## Er2CdS4 (Fd-3m)
r²SCANh results
a: 11.144 Å
experimental value: a = 11.198 Å (spinel)

## Sm2Mn3Sb4S12 (C2/m)
BEEF-vdW results
remark: 4f moments left out
Mn spin moment: 4.20 μ_B

## YbB6 (Pm-3m)
DFT (PBEsol) results
E_f: -0.40 eV/atom

## Al2W3O12 (Pbcn)
vdW-DF2 results
E_f: -2.78 eV/atom

## IrSb3 (Im-3)
revPBE results
mean atomic volume: 26.2 Å³ per atom
experimental value: volume 24.76 Å³/atom (diffraction)

## Sr(OH)2 (Pnma)
revPBE+D3 results
E_f: -1.86 eV/atom
experimental value: formation enthalpy -959 kJ/mol (298 K)

## diamond-cubic Ge (Fd-3m)
PET-OMat, harmonic, on a structure that the potential relaxed and DFT didn't results
remark: the same as without the splitting, since it has no polar mode
highest Γ phonon frequency (with NAC): 277 1/cm
experimental value: zone-centre LO phonon 300 cm⁻¹ (diamond, degenerate with TO)

## FeSi-type OsSi, at the r2SCAN geometry
mTASK results
calculated lowest direct bandgap: 0.75 eV
experimental value: band gap 0.34 eV (cubic FeSi type, 300 K)